DFT results

| Compound | Space group | Case | Method | Remark | Result | observed |
|---|---|---|---|---|---|---|
| Mg2PtAg | P4/mmm | - | TPSS | - | density of states within about 0.2 eV of the Fermi level 0.329 states/eV per atom; mean Fermi velocity 8.011 10⁵ m/s | - |
| ordered Cd0.5Zn0.5S | P-6m2 | started as P-6m2 | PET-OMat-S (machine-learned potential) | - | energy of formation -0.54 eV per atom | - |
| ReZn | Pm-3m | on the lattice of MnZn | DFT-PBE | - | elastic constant C44 200.7 GPa; Poisson's ratio (Hill average) 0.387 | - |
| Cs2BiSbO4 | P1 | - | PBE+D3 | - | energy of formation -1.39 eV per atom | - |
| Sr5Bi3 | P63/mcm | - | revPBE+D3(BJ) | - | density of states within about 0.4 eV of the Fermi level 0.311 states/eV per atom | - |
| Hf2ZrNbTe8 | P-3m1 | - | DFT-r2SCAN | - | density of states within about 0.4 eV of the Fermi level 0.370 states/eV per atom | - |
| Au2In3Sb | R3m | -1% biaxial strain in the (0001) plane | DFT-PBE | - | density of states within about 0.2 eV of the Fermi level 0.362 states/eV per atom; mean in-plane stress, positive in tension -0.818 GPa | - |
| LiScCu2O4 | P4/mmm | - | DFT-PBE | - | density 4.789 g/cm³; mean distance to the nearest neighbour 2.027 Å; lattice constant a 3.770 Å; lattice constant c 5.929 Å; mean distance from the Cu site to its 4 nearest neighbours 1.902 Å | - |
| Hf2RuNi | P4/mmm | - | DFT-PBE | - | computed band gap 0.00 eV | - |
| GeTiCSn | Pmm2 | - | r²SCAN+rVV10 | - | computed band gap 0.00 eV | - |
| MoTiN2 | R-3m | - | DFT-PBE | - | volume 9.9 Å³ per atom | - |
| corundum-type gallium sesquioxide | - | - | GFN1-xTB (tight binding) | without LO-TO splitting | top optical phonon 537 cm⁻¹ | Ga2O3 (corundum, R-3c): highest zone-centre phonon = 686.7 cm⁻¹ (film, Raman scattering) |
| O'3-sodium nickel dioxide | - | - | MACE-MPA-0 (machine-learned potential) | without LO-TO splitting | top optical phonon 486 cm⁻¹ | - |
| MgBi2TiO6 | R-3 | +1.5% biaxial strain in the (0001) plane, other dimensions held | DFT-PBEsol | - | computed band gap 2.49 eV | - |
| ordered Mg0.5Zn0.5O | R-3m | - | DFT-r2SCAN | doubtful: it includes the strain energy of another functional's geometry | energy relative to the P-3m1 order -2.243 meV/atom | - |
| LuScAuGa | F-43m | - | DFT-PBEsol | - | density of states within about 0.2 eV of the Fermi level 0.671 states/eV per atom; mean Fermi velocity 3.816 10⁵ m/s | - |